crystal & symmetry & case & functional & remark & result & expt. \\
\hline
BeMg$_3$SeTe$_2$S & Cm & - & r²SCAN & - & average electronic part of the relative permittivity 5.032; polarization-averaged long-wavelength refractive index 2.243 & - \\
K$_2$AgSbO$_4$ & I$\bar{4}$ & - & GGA-PBEsol & doubtful & average electronic part of the relative permittivity 3.943; polarization-averaged long-wavelength refractive index 1.986 & - \\
ZnHgTi$_2$O$_6$ & R3 & +1.2% [0001] uniaxial strain & r2SCAN+D3(BJ) & - & average electronic part of the relative permittivity 5.816; polarization-averaged long-wavelength refractive index 2.412; n$_e$ − n$_o$ -0.176 & - \\
FrCs$_3$At$_4$ & Im$\bar{3}$m & - & r2SCAN+D3(BJ)-ATM & - & average electronic part of the relative permittivity 3.484; polarization-averaged long-wavelength refractive index 1.867; n$_e$ − n$_o$ 0.000 & - \\
Li$_2$InAlS$_4$ & I$\bar{4}$ & - & r2SCAN+D3(BJ) & - & average electronic part of the relative permittivity 4.357; polarization-averaged long-wavelength refractive index 2.087; n$_e$ − n$_o$ 0.048 & - \\
CdHgZn$_5$S$_7$ & R3m & - & GGA-PBEsol & doubtful & average electronic part of the relative permittivity 6.746; polarization-averaged long-wavelength refractive index 2.597 & - \\
Mg3Te2S & Cc & at 1.5 GPa & r2SCAN+D3(BJ)-ATM & - & average electronic part of the relative permittivity 4.722; polarization-averaged long-wavelength refractive index 2.173 & - \\
CsRb$_4$ICl$_4$ & Imm2 & - & GGA-PBEsol & - & average electronic part of the relative permittivity 2.522; polarization-averaged long-wavelength refractive index 1.588 & - \\
Li$_2$BeS$_2$ & Ibam & - & r2SCAN+D3(BJ) & - & average electronic part of the relative permittivity 4.330; polarization-averaged long-wavelength refractive index 2.081 & - \\
YTl$_2$BiSe$_4$ & P2/m & - & r²SCAN & - & average electronic part of the relative permittivity 10.47; polarization-averaged long-wavelength refractive index 3.235 & - \\
NaCd$_2$GaSe$_2$S$_2$ & Fmm2 & - & r2SCAN+D3(BJ) & - & average electronic part of the relative permittivity 5.264; polarization-averaged long-wavelength refractive index 2.294 & - \\
MgBeZn$_4$Se$_2$Te$_4$ & Cm & - & r²SCAN & - & average electronic part of the relative permittivity 6.806; polarization-averaged long-wavelength refractive index 2.609 & - \\
β-gallium(III) selenide & Cc & -0.8% (001) biaxial strain & GGA-PBEsol & doubtful & average electronic part of the relative permittivity 8.655; polarization-averaged long-wavelength refractive index 2.942 & unstrained Ga2Se3 (F-43m): refractive index 2.7 (Wemple-DiDomenico fit to the index from reflectance below the gap); unstrained Ga2Se3 (phase not stated): electronic permittivity 8.9 \\
Li$_4$Ag$_4$Se$_3$S & Cm & - & r²SCAN & doubtful & average electronic part of the relative permittivity 6.016; polarization-averaged long-wavelength refractive index 2.453 & - \\
Mg$_2$HgZnS$_4$ & P3m1 & at a pressure of 4 GPa & GGA-PBEsol & doubtful & average electronic part of the relative permittivity 5.668; polarization-averaged long-wavelength refractive index 2.381 & - \\
Hf$_2$N$_2$S & I4/mmm & - & GGA-PBEsol & - & average electronic part of the relative permittivity 6.300; polarization-averaged long-wavelength refractive index 2.510 & - \\
InSeO3F & P2_1/m, monoclinic & - & r²SCAN & - & average electronic part of the relative permittivity 3.088; polarization-averaged long-wavelength refractive index 1.757 & - \\
Na2ScInCl6 & R3 & - & AK13 & - & average electronic part of the relative permittivity 2.817; polarization-averaged long-wavelength refractive index 1.679; n$_e$ − n$_o$ 0.001 & - \\
CsNaPtH$_2$ & R3m & - & GGA-PBEsol & - & average electronic part of the relative permittivity 3.779; polarization-averaged long-wavelength refractive index 1.944 & - \\
Cs2MgH4 & I4/mmm & - & AM05 & - & average electronic part of the relative permittivity 3.726; polarization-averaged long-wavelength refractive index 1.930; n$_e$ − n$_o$ -0.074 & - \\
Mg$_2$In$_2$O$_5$ & R3m & -1.5% [0001] uniaxial strain & r2SCAN+D3(BJ) & - & average electronic part of the relative permittivity 3.667; polarization-averaged long-wavelength refractive index 1.915; n$_e$ − n$_o$ -0.064 & - \\
Cs$_2$Sr$_2$PBi & P4mm & +1.5% (100) biaxial strain & GGA-PBEsol & doubtful & average electronic part of the relative permittivity 6.697; polarization-averaged long-wavelength refractive index 2.588 & - \\
BaScGeF & P4/nmm & +2% (110) biaxial strain & r2SCAN+D3(BJ) & doubtful & average electronic part of the relative permittivity 7.992; polarization-averaged long-wavelength refractive index 2.827 & - \\
HgGaAlTe$_4$ & I$\bar{4}$ & - & r²SCAN & - & average electronic part of the relative permittivity 8.857; polarization-averaged long-wavelength refractive index 2.976 & - \\